[DFT-PBEsol] ScPb2BiO6 (Amm2): mean atomic volume = 14.6 Å^3/atom
[PET-OMat-S (machine-learned potential)] Re3B (Cmcm), -1.5% biaxial strain in the (001) plane: mean atomic volume = 12.4 Å^3/atom [experiment: unstrained Re3B (Cmcm): volume 12.21 Å³/atom (diffraction)]
[DFT-PBEsol] YSc (P-6m2), +0.75% uniaxial strain along [0001]: mean atomic volume = 27.5 Å^3/atom
[PBE+U] rutile magnesium difluoride (P42/mnm): mean atomic volume = 11.3 Å^3/atom [experiment: volume 10.73 Å³/atom (diffraction)]
[DFT-PBEsol] V7Fe6 (R-3m): mean atomic volume = 11.7 Å^3/atom
[DFT-PBEsol] NaLaZr2O6 (Fm-3m): mean atomic volume = 13.8 Å^3/atom
[PBE+D3(BJ)] MoSeTe (R3m), -2.4% biaxial strain in the (0001) plane: mean atomic volume = 20.9 Å^3/atom
[GFN1-xTB (tight binding)] Sn3Ge7 (R3m), +0.75% biaxial strain in the (0001) plane: mean atomic volume = 27.0 Å^3/atom
[PET-OMAD-S (machine-learned potential)] Hf2InC MAX phase (P63/mmc): mean atomic volume = 17.2 Å^3/atom
[PBE+D3] Cs4As3Cl3 (Cm), -1% biaxial strain in the (001) plane: mean atomic volume = 43.1 Å^3/atom
[PET-OMAD-S (machine-learned potential)] In2Hf2O5Se2 (I4/mmm), at 4 GPa: mean atomic volume = 16.4 Å^3/atom
[DFT (r2SCAN)] 2H-SiGe: mean atomic volume = 21.3 Å^3/atom
[PET-OMat-S (machine-learned potential)] CuPt-ordered Ga2AsSb (R3m): mean atomic volume = 26.9 Å^3/atom
[MACE-MPA-0 (machine-learned potential)] manganese aluminium boride MAB phase: mean atomic volume = 9.0 Å^3/atom [experiment: volume 9.35 Å³/atom (diffraction)]
[DFT-PBE] Na5AuO2S (P4/mmm), -2.4% biaxial strain in the (001) plane: mean atomic volume = 19.3 Å^3/atom
[optB88-vdW] yttrium monoaluminate perovskite: mean atomic volume = 10.5 Å^3/atom [experiment: YAlO3 (P63/mmc): volume 12.34 Å³/atom (diffraction)]
[PET-OMat-S (machine-learned potential)] Sr2CdFeO4 (I4/mmm), -2.4% biaxial strain in the (100) plane: mean atomic volume = 14.4 Å^3/atom
[WC] fcc cobalt metal, +0.5% uniaxial strain along [111]: mean atomic volume = 10.5 Å^3/atom [experiment: unstrained Co (Fm-3m): volume 11.13 Å³/atom (291 K, diffraction)]
[PET-OMat-S (machine-learned potential)] Pb2TeS (R-3m), +1.5% biaxial strain in the (0001) plane: mean atomic volume = 31.4 Å^3/atom
[DFT-PBEsol] MoCrAl (I4mm): mean atomic volume = 13.8 Å^3/atom
[DFT-PBE] Pb2ZrTiO6 (P4/mmm), started as P4/mmm: mean atomic volume = 13.6 Å^3/atom
[DFT-PBE] Hf3ZrNb2N6 (P3m1), +2.4% biaxial strain in the (0001) plane: mean atomic volume = 11.7 Å^3/atom
[rSCAN] HfTi3O8 (C2/m), +3.6% biaxial strain in the (001) plane: mean atomic volume = 11.2 Å^3/atom
[DFT-PBE] PdCuIn4 (I422): mean atomic volume = 20.6 Å^3/atom
[DFT (r2SCAN)] Ba2SrTi3O9 (Cm), +0.5% biaxial strain in the (001) plane: mean atomic volume = 12.7 Å^3/atom
[DFT (LDA)] NbAs (niobium monoarsenide) (I41md), -2% biaxial strain in the (110) plane: mean atomic volume = 16.5 Å^3/atom [experiment: unstrained NbAs (I41md): volume 17.39 Å³/atom (diffraction)]
[DFT-PBEsol] AlSb (aluminium antimonide): mean atomic volume = 29.3 Å^3/atom [experiment: volume 28.86 Å³/atom (diffraction)]
[DFT-PBEsol] HfNb3Si4 (Pmmn): mean atomic volume = 15.9 Å^3/atom
[DFT-PBEsol] Al2AsSb (R3m): mean atomic volume = 26.0 Å^3/atom
[r²SCAN+D3(BJ)] LuS (lutetium monosulfide) (P63mc): mean atomic volume = 25.4 Å^3/atom [experiment: LuS (Fm-3m): volume 19.12 Å³/atom (diffraction)]
[SCAN] Ni (nickel): mean atomic volume = 10.3 Å^3/atom [experiment: volume 10.94 Å³/atom (diffraction)]
[DFT-PBEsol] SnSi4C5 (P3m1): mean atomic volume = 11.4 Å^3/atom